With r²SCAN, we obtain for GaO (space group Immm, #71) (remark: without LO-TO splitting) a top optical phonon of 590 cm-1.

With r2SCAN+D3(BJ)-ATM, we obtain for CsAlSe2 (space group Ama2) (remark: without LO-TO splitting) a top optical phonon of 447 cm-1.

With BEEF-vdW, we obtain for stannite Cu2CdSnS4 (space group I-42m) (remark: without LO-TO splitting) a top optical phonon of 318 cm-1.

Calculations on AlSc₃N₄ (space group Pm3̄m, #221) (under 4 GPa pressure) with r²SCAN (remark: without LO-TO splitting) yield a top optical phonon of 591 cm-1.

With SevenNet-l3i5 (machine-learned potential), we obtain for Zr₂Hf (space group P6/mmm, #191) (-1% biaxial strain parallel to (0001)) (remark: without LO-TO splitting) a top optical phonon of 162 cm-1.

Calculations on La6InAgZn4 (space group I4/mmm) (+2.4% uniaxial strain along [001], other dimensions held) with r²SCAN (remark: without LO-TO splitting) yield a top optical phonon of 124 cm-1.

Calculations on AgI (space group Cmme, #67) with r2SCAN+D3(BJ) (remark: doubtful: it relaxed to a cell whose proportions differ from the given one's by over 8%; without LO-TO splitting) yield a top optical phonon of 203 cm-1. As measured, AgI (P63mc) has a highest zone-centre phonon of 112 cm⁻¹ (nanostructure, Raman scattering).

Calculations on Al₄GaN₂As₃ (space group R3m, #160) (-0.75% biaxial strain parallel to (0001)) with GGA-PBEsol (remark: without LO-TO splitting) yield a top optical phonon of 676 cm-1.

With MACE-MPA-0 (machine-learned potential), we obtain for Ba3Ti2O6 (space group I4/mmm) (remark: without LO-TO splitting) a top optical phonon of 481 cm-1.

Calculations on Sr2IrGa (space group R3m) with GGA-PBEsol (remark: without LO-TO splitting) yield a top optical phonon of 221 cm-1.

With GAM, we obtain for HfCdN₂ (space group R3̄m, #166) (at the lattice parameters of MgHfN₂) (remark: without LO-TO splitting) a top optical phonon of 666 cm-1.

With r²SCAN, we obtain for PdInBi (space group P63mc) (remark: without LO-TO splitting) a top optical phonon of 153 cm-1.

With GGA-PBEsol, we obtain for In₂ScNaCl₆ (space group R3, #146) (remark: without LO-TO splitting) a top optical phonon of 289 cm-1.

Calculations on Pb₂SiGe₃ (space group Cm, #8) (at the lattice parameters of Sn₂SiGe₃) with PET-MAD-S 1.6 (machine-learned potential) (remark: without LO-TO splitting) yield a top optical phonon of 400 cm-1.

With GGA-PBEsol, we obtain for AgScRb₂Cl₆ (space group Fm3̄m, #225) (remark: without LO-TO splitting) a top optical phonon of 310 cm-1.

Calculations on ZnSc₂Zr₃ (space group P4/mmm, #123) with BEEF-vdW (remark: without LO-TO splitting) yield a top optical phonon of 187 cm-1.